First-principles data

compound, space group, case, expt., functional, result
orthorhombic tridymite (O₂Si), "C222₁, no. 20", "ε_[100] = -0.8%, uniaxial", "O2Si (C2221): a = 5.034, b = 8.755, c = 8.212 Å (diffraction, on the paper's own axes); unstrained O2Si (α-tridymite, C2221): density = 2.26 g/cm³", HSE06, lattice constant a 4.990 Å; lattice constant b 8.860 Å; lattice constant c 8.320 Å; density 2.170 g/cm³; mean distance to the nearest neighbour 1.606 Å; shortest distance from Si to its first shell of neighbours 1.602 Å
Ga2Se2Te, I41md, -, "a = 7.261, c = 10.72 Å (diffraction)", r2SCAN, lattice constant a 7.342 Å; lattice constant c 10.82 Å; density 4.838 g/cm³; mean distance to the nearest neighbour 2.453 Å; shortest distance from Se to its first shell of neighbours 2.425 Å; longest distance from Se to its first shell of neighbours 2.474 Å